{"compound": "tetragonal Ge1 O8 Si1 Zr2", "space_group": "I-4m2", "method": "HSE06", "computed band gap [eV]": 6.45}
{"compound": "tetragonal Ba1 P1 Sc1", "space_group": "P4/nmm", "method": "MACE-MPA-0 (machine-learned potential)", "highest phonon frequency at q = 0 for the cell used in the calculation [cm^-1]": 279.4}
{"compound": "B3 zinc(II) oxide", "system": "uniaxially strained by +1.5% along [001]", "method": "PBEsol+D3", "mean atomic volume [Å³/atom]": 11.7, "measured": "unstrained ZnO (P63mc): volume 11.90 Å³/atom (293 K, diffraction)"}
{"compound": "rhombohedral Al1 As3 Ga4 P2", "space_group": "R3m", "system": "(0001) plane strained biaxially by -3%", "method": "HSE06", "unit cell dimension a [Å]": 3.838, "cell parameter along the c axis [Å]": 49.16, "mass density [g/cm3]": 4.707, "mean nearest-neighbour (NN) spacing [Å]": 2.372, "minimum first-shell coordination distance d_min of P [Å]": 2.354, "distance from phosphorus to the furthest atom in its first coordination sphere [Å]": 2.367}
{"compound": "tetragonal Cd1 Cl2 F2 Rb2", "space_group": "I4/mmm", "method": "r2SCAN", "frequency of the lowest Γ-point optical mode (negative values denote imaginary frequencies) [cm^-1]": 55.58, "mean high-frequency relative permittivity": 2.505, "zero-frequency electronic refractive index (directional average)": 1.583, "signed birefringence (nε − nω)": 0.047}
{"compound": "TaPd", "space_group": "P4/nmm", "system": "+1.6% uniaxial strain along [100]", "method": "EAM (force field)", "remark": "without LO-TO splitting", "highest phonon wavenumber at q = 0 (without LO–TO splitting) [cm^-1]": 162}
{"compound": "orthorhombic Ca1 Cs2 Se2", "space_group": "Ibam", "method": "LDA", "hole effective mass (harmonic mean over directions) [m_0]": 0.940}
{"compound": "trigonal As2 F2 O6 Zr1", "space_group": "P-3m1", "method": "r2SCAN+D3(BJ)", "remark": "doubtful", "hole effective mass (harmonic mean over directions) [m_0]": 2.333}
{"compound": "tetragonal Al1 In2 N4 Y1", "space_group": "I-4", "method": "r2SCAN", "polycrystalline shear modulus in the Voigt-Reuss-Hill approximation [GPa]": 52.95, "VRH Young's modulus [GPa]": 141.8, "elastic tensor component C11 [GPa]": 186.8, "elastic tensor component C12 [GPa]": 124.2, "elastic tensor component C13 [GPa]": 126.8}
{"compound": "Ge7Si", "space_group": "Cm", "system": "+4.5% shear strain between [100] and [010]", "method": "HISS+SOC", "computed band gap [eV]": 0.85}
{"compound": "tetragonal Ge1 N4 Si1 Sr2", "space_group": "I-4", "method": "HSE06", "mean atomic volume [Å³/atom]": 13.7}
{"compound": "monoclinic Sr2GeO4 (strontium orthogermanate)", "space_group": "P2_1/c", "method": "HSE06", "computed band gap [eV]": 5.49}
{"compound": "trigonal Ga1 In5 S3 Se3", "space_group": "P3m1", "system": "(0001) plane strained biaxially by +2.25%", "method": "PET-OMAD-S+D3(BJ) (machine-learned potential)", "frequency of the lowest Γ-point optical mode (negative values denote imaginary frequencies) [cm^-1]": 20.31}
{"compound": "orthorhombic Cr1 H5 K1 Rb1", "space_group": "Pmmm", "method": "HSE06", "remark": "not the ground state", "E_f [eV/atom]": -0.23}
{"compound": "tetragonal Al1 Mo4 Nb1 Pt2", "space_group": "P-4m2", "method": "HSE06", "E_f [eV/atom]": -0.25}
{"compound": "cubic Cu3 In1", "space_group": "Pm-3m", "method": "PBEsol", "computed band gap [eV]": 0.00}
{"compound": "YOs2P2", "space_group": "I4/mmm", "method": "optB88-vdW", "mean atomic volume [Å³/atom]": 16.2}
{"compound": "orthorhombic Cr1 Ta7", "space_group": "Cmmm", "method": "MS1", "DOS near EF (about ±0.2 eV) [states/eV per atom]": 1.227}
{"compound": "orthorhombic Ca1 Pt2 Sr1 Zn1", "space_group": "Imm2", "method": "AM05", "E_f [eV/atom]": -0.73}
{"compound": "tetragonal Ga1 Ge1 Mn1", "space_group": "P4/nmm", "system": "uniaxially strained by -2.4% along [100]", "method": "PBEsol", "remark": "doubtful", "E(ε) − E(0) [meV per atom]": 1.821}
{"compound": "rhombohedral Se2 Tb1 Tl1", "space_group": "R-3m", "method": "HSE06", "magnetic moment per atom [Bohr magnetons per atom]": 1.50}
{"compound": "pyrochlore lutetium hafnate", "space_group": "Fd-3m", "method": "MACE-MPA-0 (machine-learned potential)", "frequency of the lowest Γ-point optical mode (negative values denote imaginary frequencies) [cm^-1]": -34.56}
{"compound": "Cu3Ge", "space_group": "Pm-3m", "method": "r2SCAN", "unit cell dimension a [Å]": 3.672, "mass density [g/cm3]": 8.832, "mean nearest-neighbour (NN) spacing [Å]": 2.596}
{"compound": "orthorhombic Cu2 Sn1 Te3", "space_group": "Imm2", "system": "(010) plane strained biaxially by +3%", "method": "HSE06", "mean atomic volume [Å³/atom]": 30.2}